Ag<sub>2</sub>PbO<sub>2</sub> [C2/c, monoclinic] by r²SCAN+rVV10 → formation energy from the elements -0.65 eV per atom
Ge<sub>2</sub>SeS [P2<sub>1</sub>/m, monoclinic], (100) slab by r²SCAN+rVV10 → semilocal ionization energy 4.91 eV, electron affinity at the semilocal level 3.69 eV [experiment: Ge2SeS (alloy, Pnma): ionisation energy 5.6 eV (XPS)]
CsTaO3 [R-3] by HSE06 → calculated E<sub>g</sub>^dir 5.78 eV
Rb<sub>6</sub>PtTe [Amm2, orthorhombic] by rev-vdW-DF2 → mean atomic volume 52.9 Å³/atom
cubic Laves phase SrIr<sub>2</sub> by r2SCAN → D<sub>calc</sub> 13.73 g cm⁻³, E<sub>coh</sub> 5.67 eV per atom, DOS(E<sub>F</sub>) 0.63 per eV per atom
4H-SiC crystal grown in hydrogen (10^−1 bar, 2200 °C, anion share 1) with Al incorporated at 10^18.9 cm⁻³ by VASP (PBEsol) (remark: hydrogen from H2 or its compound with the anion, whichever gives it the lower chemical potential) → log10 of the hole concentration in cm⁻³ 18.16, acceptor transition level relative to the VBM 0.160 eV, μ − μ<sub>sat</sub> -1.38 eV
Ca<sub>3</sub>Si<sub>4</sub> [Imma, orthorhombic], (001) slab by r2SCAN → surface energy γ 0.54 J m-2
TlGeI<sub>3</sub> [Pnma, orthorhombic] by r²SCAN+rVV10 → calculated E<sub>g</sub>^dir 2.17 eV
AgMg<sub>2</sub>InTe<sub>4</sub> [P2<sub>1</sub>/m, monoclinic] by HSE06 → calculated band-gap energy 1.01 eV
HgZnPo<sub>2</sub>O<sub>6</sub> [R3, rhombohedral] by r²SCAN+D4 → D<sub>calc</sub> 9.16 g cm⁻³, decomposition energy ΔE<sub>d</sub> (compound minus competing phases) 74 meV/atom
Si: silicon with 4 Si added, in charge state +2, structure e881fa by our DFT code (PBEsol) → E − E<sub>start</sub> -0.58 eV
Gd<sub>3</sub>Lu<sub>2</sub>Pt<sub>2</sub>Pb [I-42m, tetragonal] by r2SCAN (remark: the magnetic order is undecided) → maximum local moment m<sub>max</sub> 7.20 Bohr magnetons, magnetization 1.30 T, magnitude of the spin polarization at the Fermi level 1 %, energy change from FM to the most stable non-FM ordering 0.0 meV per magnetic atom
BaNiSn<sub>3</sub> [I4mm, tetragonal] by a learned potential, on slabs that it relaxed and DFT didn't → area-weighted surface energy of the Wulff shape (MLIP-relaxed slabs, no DFT relaxation) 0.86 J m-2, surface area share of the dominant form in the equilibrium morphology (slabs relaxed by ML potential, not DFT) 40 %, flatness of the equilibrium crystal shape from slabs relaxed with a machine-learning potential rather than DFT 1, Wulff shape elongation (MLIP-relaxed slabs, no DFT relaxation) 1.06, ECS sphericity from MLFF-relaxed slabs without DFT relaxation 0.96
CsNa<sub>3</sub>O<sub>2</sub> [C2/m, monoclinic] by HSE06 → calculated band-gap energy 2.70 eV
GaInSb<sub>2</sub> with −1.5% applied strain by golden rule on k·p from HSE with spin-orbit coupling, exact exchange interpolated by composition → radiative coefficient B 1.37 10⁻¹⁰ cm³/s
BaLaCu<sub>4</sub> [P6/mmm, hexagonal] by r2SCAN → formation energy from the elements -0.10 eV per atom
ThAu<sub>2</sub>Bi [Fm-3m, cubic] by PBE → magnetic moment per atom 0.00 μ_B/atom
Sn-doped Cu (dilute limit, +0.6 GPa, 380 °C) by VASP (PBE) (remark: positive pressure is hydrostatic tension) → binding energy of a vacancy to the solute 0.386 eV, relaxation volume of the impurity atom 11.8 Å^3, attempt rate 3.03 THz, log10 of the solute diffusion coefficient in cm²/s -13.43
rock-salt CsH [Fm-3m] by r²SCAN+rVV10 → hydrogenic acceptor level depth E<sub>A</sub> − E<sub>V</sub> 236.29 meV, a<sub>B</sub>* of a hydrogen-like acceptor 4.0 Å, ionisation energy of a hydrogen-like donor 135.07 meV, a<sub>B</sub>* of a hydrogen-like donor 6.7 Å, static dielectric constant for point-charge screening 8.1
defect chalcopyrite HgGa<sub>2</sub>Te<sub>4</sub>, (100) slab, against: TiO2 by r²SCAN+rVV10 → semilocal ionization energy 5.67 eV, electron affinity at the semilocal level 4.52 eV
Cd knocked out of AlP at +1% strain by PBEsol Born-Oppenheimer dynamics with relativistic knock-on kinematics → threshold electron energy E<sub>th</sub> for atomic displacement 259 keV
H3C–Si–CH2–Si–H dimers at +1.5% strain by r²SCAN ΔSCF with a full core hole → left-atom Si 2p core level shift 0.62 eV, Si 2p core-level shift of the right atom 0.39 eV
crystal of WS<sub>2</sub> grown at anion share 0.3 and a temperature of 650 °C, with antimony doping of 10^18.5 per cm³ by VASP (PBEsol with hybrid band edges) → log10 of the hole concentration in cm⁻³ 16.15, μ − μ<sub>sat</sub> 0.997 eV
Rh<sub>2</sub>VTe<sub>4</sub> [C2/m, monoclinic] by r2SCAN → maximum local moment m<sub>max</sub> 2.27 Bohr magnetons, magnetization 0.00 T, magnitude of the spin polarization at the Fermi level 0.0 %, energy change from FM to the most stable non-FM ordering -19 meV per magnetic atom